{"compound": "PbZr2O2(105) surface", "space_group": "I4/mmm", "method": "r²SCAN", "work function φ [eV]": 4.10}
{"compound": "Sr2SiSe4", "space_group": "Ama2", "system": "(100) surface", "method": "r2SCAN+rVV10", "surface energy γ [J/m2]": 0.55}
{"compound": "Hg4SiSe6", "space_group": "Cc", "experiment": "volume 25.87 Å³/atom (diffraction)", "method": "r2SCAN+rVV10", "mean atomic volume [Å³ per atom]": 26.4}
{"compound": "defect chalcopyrite cadmium indium telluride", "method": "r2SCAN+rVV10", "shear modulus μ [GPa]": 15, "tensile modulus [GPa]": 38}
{"compound": "CoAs2O6", "space_group": "P-31m", "experiment": "ordered moment 2.66 μB (for Co, low-temperature neutron powder diffraction)", "method": "r2SCAN+U", "largest atomic magnetic moment [μ_B]": 2.67, "saturation magnetisation μ_0M_s [T]": 0.00, "ferromagnetic stabilization energy relative to the lowest competing magnetic order [meV per magnetic atom]": -7}
{"compound": "Fe13Ga3", "space_group": "Amm2", "method": "r²SCAN", "elongation of the Wulff shape": 1.018, "equilibrium morphology flatness": 1.02, "percentage of total facet area from the dominant form in the equilibrium morphology [%]": 29, "average surface energy γ_avg of the Wulff particle [J/m2]": 2.11, "formation energy at a particle size of 5 nm [eV/atom]": 0.118, "particle sphericity from the Wulff construction": 0.95}
{"compound": "olivine-type NaSmGeO4", "method": "HSE06", "E_form [eV/atom]": -2.52}
{"compound": "LaNi2AsN(170) surface", "space_group": "Cmcm", "system": "NSP calculation", "method": "r²SCAN", "surface energy γ [J/m2]": 1.16}
{"compound": "kesterite-type Cu2ZnSiTe4", "method": "r2SCAN+rVV10", "mean atomic volume [Å³ per atom]": 26.2}
{"compound": "Y2CuGe3", "space_group": "Fmmm", "system": "dilute Zn solute", "method": "r²SCAN", "enthalpy of dissolution per Zn atom [eV]": 0.00, "heat of solution of zinc at its solubility limit [eV]": 0.26, "misfit volume of Zn [Å^3]": 1.3}
{"compound": "α-Y2Si2O7", "space_group": "P-1", "system": "interstitial Te", "method": "r2SCAN, against HSE06's band edges", "E_C − E_D [eV]": 3.23, "acceptor CTL w.r.t. VBM [eV]": 4.25, "deepest defect transition level, from the nearer of the VBM and CBM [eV]": 3.23}
{"compound": "manganese disilicide(001) surface", "space_group": "P4/mmm", "method": "r²SCAN", "work function φ [eV]": 4.98}
{"compound": "PbMgCdO4", "space_group": "P4_122", "method": "r2SCAN+rVV10", "computed band gap [eV]": 1.20}
{"compound": "Ba2HfO4(001) surface", "space_group": "I4/mmm", "method": "r²SCAN", "E_ads of intact H2O with the calculation's own functional [eV]": -0.95}
{"compound": "Ta2V3Os(02-21) surface", "space_group": "R-3m", "method": "RPA, on RPBE's structures", "CO adsorption energy E_ads calculated within the random-phase approximation (RPA) [eV]": -3.31}
{"compound": "Ag12Zn11In12OsSe36", "space_group": "Cm", "method": "r2SCAN+rVV10", "remark": "the magnetic order is undecided", "net spin moment [μB per atom]": 0.00}
{"compound": "GaHf3N2", "space_group": "P63/mmc", "system": "(10-12) surface", "method": "r²SCAN", "work function φ [eV]": 3.49}
{"compound": "YAg16Ga8Al7Te32", "space_group": "I-4", "method": "HSEsol", "E_form [eV/atom]": -0.44}
{"compound": "Bi3SbSe6", "space_group": "R3m", "system": "neutral selenium monovacancy (V_Se), in the selenium-rich limit", "method": "r2SCAN+rVV10", "formation energy E_f [eV]": 1.78}
{"compound": "MgGaO(BO3)", "space_group": "Pnma", "method": "r2SCAN, at 300 K with vibrations", "equilibrium volume at 300 K (r2SCAN + phonons) [Å³ per atom]": 9.51}
{"compound": "V2Si2O7", "space_group": "P-1", "method": "r2SCAN+U", "bulk elastic modulus [GPa]": 175}
{"compound": "NiRhAs", "space_group": "P4/nmm", "method": "r²SCAN", "shear modulus μ [GPa]": 72, "tensile modulus [GPa]": 193}
{"compound": "ZnBe3Te4", "space_group": "P-43m", "method": "HSE06", "computed band gap [eV]": 2.71}
{"compound": "KAuCd3", "space_group": "Cmcm", "system": "neutral cadmium monovacancy (V_Cd), in the cadmium-rich limit", "method": "r²SCAN", "formation energy E_f [eV]": 0.65}
{"compound": "La4Sb3S", "space_group": "P2/c", "method": "r²SCAN", "density [g/cm3]": 6.02, "energy relative to the most stable decomposition products [meV atom⁻¹]": 29, "crystal binding energy relative to isolated atoms [eV/atom]": 5.02, "electronic DOS g(E_F) [per eV per atom]": 0.32}
{"compound": "AgIn2SbTe2", "space_group": "Cm", "system": "elements: metals", "method": "r2SCAN+rVV10", "minimum site-exchange energy of two unlike atoms [eV]": 0.06}
{"compound": "MgHf2Pt2", "space_group": "P4/mbm", "method": "r²SCAN", "net spin moment [μB per atom]": 0.00}
{"compound": "Ru16AgSi15", "space_group": "Fm-3m", "method": "r²SCAN", "mean atomic volume [Å³ per atom]": 12.5}
{"compound": "ZnIn2SnO6", "space_group": "R3", "method": "an optimally tuned hybrid (PBE-based)", "tuned short-range Hartree–Fock exchange fraction [%]": 23.3, "spatial spread of the Wannier orbital on which the hybrid functional is tuned [Å²]": 1.12}
{"compound": "orthorhombic zinc tantalate", "method": "r²SCAN", "OH adsorption free energy [eV]": 1.27, "Gibbs free energy change for converting adsorbed OH to adsorbed O [eV]": 2.89, "abs(ΔG_O* − ΔG_OH* − 1.6 eV) [eV]": 1.29}
{"compound": "NbGaGe(100) surface", "space_group": "Fdd2", "method": "r2SCAN+rVV10", "work function φ [eV]": 3.87}
{"compound": "AgCuInGaTe4", "space_group": "I-4", "method": "r2SCAN+rVV10", "density [g/cm3]": 5.99, "energy relative to the most stable decomposition products [meV atom⁻¹]": 5, "crystal binding energy relative to isolated atoms [eV/atom]": 3.17}